Computed values

1. Li₈PtO₆ [No. 148]: GGA-PBEsol V/N 8.4 Å3/atom
2. SiGe [No. 51], +3.6% uniaxial strain along [001]: GGA-PBE cell parameter a 3.923 Å, b lattice parameter 3.929 Å, c-axis length 5.799 Å, ρ 3.743 g cm⁻³, average nearest-neighbor distance ⟨dNN⟩ 2.419 Å, min. Ge–1NN distance 2.440 Å
3. CaGa₂Se₄ [No. 82]: PET-OMAD-S (machine-learned potential) single-crystal elastic constant C44 15.12 GPa, VRH Poisson's ratio 0.281, vL (polycrystal) 3.120 km/s, transverse sound velocity vt of the polycrystalline aggregate 1.721 km/s, Debye characteristic temperature from elastic data 194.2 K
4. ZrTiCo₂Si₄ [No. 6], +3% biaxial strain in the (100) plane: GGA-PBEsol V/N 13.8 Å3/atom
5. Ag₅FBr₄ [No. 139], at 1.5 GPa: GGA-PBEsol V/N 22.0 Å3/atom
6. rock salt SiC: PW91 density of states within about 0.2 eV of the Fermi energy 0.143 states/eV per atom
7. SnPbO₂ [No. 36]: MACE-MPA-0 (machine-learned potential) (remark: doubtful: it includes the strain energy of another functional's geometry) E_f -1.26 eV per atom
8. Sr₄Ti₃O₁₀ [No. 139], +1.6% uniaxial strain along [100]: GGA-PBE calculated E_gap 1.82 eV; vs measured: Sr4Ti3O10 (I4/mmm): band gap 3.39 eV (film, 49.3 nm, in the basal plane, ellipsometry and reflectivity)
9. Y₄SiO₈ [No. 12], at 1.5 GPa: GGA-PBEsol electron effective mass m* 0.56 m_0
10. MgCdZn₂Si₂O₈ [No. 5], -1.5% biaxial strain in the (010) plane, other dimensions held: SCAN (remark: doubtful) hole conductivity effective mass (directional harmonic mean) 2.617 m_0
11. FeCoB₂ [No. 31], +3% biaxial strain in the (001) plane: GGA-PBE net spin moment 0.29 μ_B/atom
12. TiSiO₄ [No. 5]: r²SCAN electron effective mass m* 2.52 m_0
13. CeB₃C₃ [No. 160]: PET-OMat-S (machine-learned potential) E_f -0.14 eV per atom
14. HfNb3Si8 [C222]: PET-MAD-S 1.6 (machine-learned potential) E_f -0.52 eV per atom
15. K2SiF6 [Fm-3m], +0.5% biaxial strain in the (111) plane: LDA lowest Γ-point phonon frequency excluding acoustic modes (imaginary reported as negative) 74.92 cm⁻¹, average high-frequency dielectric constant 2.017, orientationally averaged refractive index in the long-wavelength limit 1.420, signed birefringence (nε − nω) 0.000; vs measured: unstrained K2SiF6 (hieratite, cubic, Fm-3m): refractive index 1.339 (at 589 nm)
16. zinc blende HgSe, +2.4% biaxial strain in the (111) plane: GGA-PBEsol lowest Γ-point phonon frequency excluding acoustic modes (imaginary reported as negative) 114.7 cm⁻¹
17. ScBi2TiO6 [R3]: SevenNet-l3i5 (machine-learned potential) single-crystal elastic constant C44 31.56 GPa, VRH Poisson's ratio 0.258, vL (polycrystal) 3.556 km/s, transverse sound velocity vt of the polycrystalline aggregate 2.030 km/s, Debye characteristic temperature from elastic data 282.7 K
18. CaCo₆As₄ [No. 187]: GGA-PBE cell parameter a 6.836 Å, c-axis length 3.637 Å
19. BaSrF₂Cl₂ [No. 74]: r²SCAN+D4 electron effective mass m* 0.57 m_0
20. Ga2AlSb3 [Cm]: GGA-PBEsol ρ 5.106 g cm⁻³, average nearest-neighbor distance ⟨dNN⟩ 2.649 Å, cell parameter a 22.45 Å, b lattice parameter 4.326 Å, c-axis length 7.123 Å, conventional unit-cell parameter β 90.00 degrees
21. HgO [No. 154], +0.75% uniaxial strain along [1-100]: r²SCAN+D3(BJ)-ATM εs 10.2; vs measured: unstrained HgO (red, Pnma): static permittivity 12.6 (298 K, at 100 kHz)
22. SnMgSTe [No. 160]: GW (G₀W₀@PBE) calculated direct band gap 1.208 eV
23. Sn₂GeTe₃ [No. 164], -1% uniaxial strain along [0001]: GGA-PBEsol (remark: doubtful) E(ε) − E(0) 0.348 meV/atom
24. Sn₂PbSi [No. 160]: revTPSS density of states within about 0.2 eV of the Fermi energy 0.152 states/eV per atom, average Fermi velocity 6.118 10⁵ m/s
25. Sc₃TaO₇ [No. 20], -1% biaxial strain in the (001) plane: MACE-MPA-0 (machine-learned potential) E(ε) − E(0) 1.960 meV/atom, average in-plane stress (tensile positive) -2.655 GPa
26. CdMg₃S₂Se₂ [No. 35]: r²SCAN+D4 calculated direct band gap 2.787 eV
27. TiPBr [No. 156], -1.5% biaxial strain in the (0001) plane, other dimensions held: PBE+D3(BJ) (remark: doubtful) εs 29.5
28. AgAuCo2In8 [P422]: GGA-PBEsol E_f -0.02 eV per atom
29. alpha-ZnCl₂: PBE+D3(BJ) εs 5.5
30. Al3GaP4 [P-43m]: GGA-PBEsol εs 11.1
31. SnGe₄C [No. 5]: revPBE E_f 0.47 eV per atom
32. In2PAs [R3m]: GFN1-xTB (tight binding) V/N 27.2 Å3/atom